{"compound": "CaCrGeO5", "space_group": "C2/c", "method": "PBE+U", "highest spin magnetic moment among all atomic sites [μ_B]": 2.210}
{"compound": "AgCrS2", "space_group": "R3m", "system": "ε_[0001] = +2%, uniaxial", "method": "PBE+U", "highest spin magnetic moment among all atomic sites [μ_B]": 3.125, "experimental value": "AgCrS2 (R3m): ordered moment = 2.66 μB (for Cr, at 1.5 K, by neutron diffraction, on a powder)"}
{"compound": "cubic NaMn7O12", "method": "r²SCAN", "highest spin magnetic moment among all atomic sites [μ_B]": 3.840}
{"compound": "Mn2SSe", "space_group": "P-6m2", "system": "+2% strain along [1-100], no Poisson relaxation", "method": "LAK", "highest spin magnetic moment among all atomic sites [μ_B]": 4.173}
{"compound": "Sr2RuTiO6", "space_group": "P4/mmm", "method": "TPSS", "remark": "doubtful", "highest spin magnetic moment among all atomic sites [μ_B]": 0.489}
{"compound": "CrAl3O6", "space_group": "R3", "method": "GGA-PBEsol", "highest spin magnetic moment among all atomic sites [μ_B]": 2.683}
{"compound": "CsLiCoF4", "space_group": "P21/c", "method": "PBE+U", "highest spin magnetic moment among all atomic sites [μ_B]": 2.750}
{"compound": "LaMnPO", "space_group": "P4/nmm", "system": "at 4 GPa", "method": "GGA-PBEsol", "remark": "doubtful", "highest spin magnetic moment among all atomic sites [μ_B]": 1.051, "experimental value": "LaMnPO (ZrCuSiAs type, P4/nmm) at ambient pressure: ordered moment = 3.2 μB (for Mn)"}